First-principles data

compound, space group, case, measured, functional, remark, result
CuNbO3, R-3c, -, -, AM05, doubtful: it includes the strain energy of another functional's geometry, energy of formation -1.91 eV/atom
orthorhombic GeHfO4, Cmmm, "(100) face, 6.6 Å thin film", -, WC, -, electron affinity 6.57 eV
orthorhombic Li4Ag4S3O, Imm2, -, -, revPBE+D3(BJ), -, hole mass (harmonic mean over directions) 1.265 m_e
Co3Fe, Pm-3m, "(111) surface, 8.0 Å film", -, PBEsol, doubtful, net moment 1.88 μB/atom
zinc-blende aluminum arsenide, F-43m, -, volume = 22.67 Å³/atom (diffraction), PET-OMAD-S (machine-learned potential), -, volume 22.9 Å³/atom
Al2PSb, R3m, -, -, HSE06@PBE, -, calculated band gap 1.06 eV
cubic MgLiSn, F-43m, "(110) face, 4.5 Å thin film", -, PBEsol, -, surface energy 0.54 J/m2
fcc silver, -, "(001) face, 4.1 Å thin film", "bulk Ag (Fm-3m): band gap = 0 eV (a metal, no gap)", r2SCAN, -, calculated band gap 0.00 eV
monoclinic TiW4, C2/m, -, -, MACE-MPA-0 (machine-learned potential), -, volume 16.1 Å³/atom
orthorhombic Sr2AuC, Cmcm, "(001) face, 12.5 Å thin film", -, PBEsol, -, mean distance to the nearest neighbour 2.669 Å; distance between the film's outermost nuclei 10.21 Å; shortest distance between two atoms 2.479 Å
monoclinic ZrTi5N6, C2/m, -, -, PBE, -, energy of formation -1.71 eV/atom
tetragonal CuZr2, I4/mmm, "(001) face, 11.0 Å thin film", -, r2SCAN, -, surface energy 2.31 J/m2
rhombohedral LiSbO3 (lithium antimonate), R-3, "(11-20) face, 10.4 Å thin film", -, HSE06, -, calculated smallest direct gap 3.935 eV
hexagonal Ca3S2Se, P-6m2, "(11-20) face, 6.0 Å thin film", -, HSE06@PBE, -, electron affinity 2.26 eV
HfZrO4, Pban, "Y substituting for Zr, 1 in 4", -, MACE-MPA-0 (machine-learned potential), -, substitution energy 1.34 eV
Ga5AlP3As3, P1, -, -, PBEsol, -, lattice constant a 3.929 Å; lattice constant b 7.862 Å; lattice constant c 8.765 Å